Calculated properties

Calculations on zinc-blende InAs (-2.4% biaxial strain in (001), no Poisson relaxation) with GFN1-xTB (tight binding) (remark: without LO-TO splitting) yield a highest optical phonon frequency at Γ of 252 cm⁻¹. When unstrained InAs (F-43m) is measured, the highest zone-centre phonon is 214.8 cm⁻¹.

With WC, we obtain for In2NAs [Cm] a calculated Eg of 0.0 eV.